DFT results

## Al3Ga4N8Sc (Pm, no. 6), neutral V_Al center (site 3 of 3), 32-atom simulation cell, with respect to the elemental phases
LDA results
remark: doubtful: it includes the strain energy of another functional's geometry
ΔE_f: 9.24 eV

## Ge2STe (R3m, no. 160), (11-20) facet, film thickness 6.0 Å
LDA results
electron affinity χ: 4.33 eV

## Bi2Ca (Cmcm, no. 63), (0 0 1) facet, film thickness 11.3 Å
revPBE+D3(BJ) results
work function: 3.69 eV

## AlN (Fm-3m), (110) surface, 21.5 Å film
HSE06 results
electron affinity χ: 2.95 eV
measured: AlN (wurtzite, P63mc): electron affinity = 1.9 eV (298 K)

## rutile O2Sn, (0 0 1) facet, film thickness 6.4 Å
PBEsol results
calculated band gap: 0.83 eV
measured: bulk O2Sn (P42/mnm): band gap = 3.3 eV (powder, diffuse-reflectance absorption edge)

## Co4Fe (C2/m, no. 12), (0 0 1) facet, film thickness 15.8 Å
PBEsol results
mean nearest-neighbor separation: 2.400 Å
geometric slab thickness excluding atomic radii: 14.48 Å
minimum interatomic distance: 2.356 Å

## P, Ge_P center in a sheet, 1 of 32 replaced
LDA results
electron affinity χ: 5.53 eV

## Hf3S8Zr (P-3m1, no. 164), nanosheet, 2L
revPBE results
calculated band gap: 1.12 eV

## monoclinic BiVO4 (C2/c)
PBE results
average distance from V to its 6 nearest neighbors: 1.903 Å

## Au4Cu (R-3m, no. 166), (10-11) facet, film thickness 10.1 Å
PBEsol results
DOS within ~0.2 eV of E_F: 0.315 states/eV per atom

## Ru5Ni (Pmn21), (100) surface, 4.1 Å film
PBE results
γ_surf: 2.92 J/m2

## AlGaO3 (R-3, no. 148), (0001) facet, film thickness 8.8 Å
PBE results
electron affinity χ: 2.85 eV

## Hf2KLaO6 (I-42m, no. 121)
r2SCAN results
mean atomic volume: 13.6 Å^3/atom

## AuCsO (Cmcm, no. 63), (1 0 0) facet, film thickness 8.7 Å
r2SCAN results
ionisation energy: 2.99 eV

## HfS2Si2Zr (Imma, no. 74)
PET-MAD-S 1.6+D3(BJ) (machine-learned potential) results
K_0: 133 GPa

## O4TaTi (I4_1md, no. 109)
PBEsol results
DOS within ~0.4 eV of E_F: 0.477 states/eV per atom
spin polarisation near the Fermi level: 40.88 %
maximum atom-resolved spin moment: 0.393 μ_B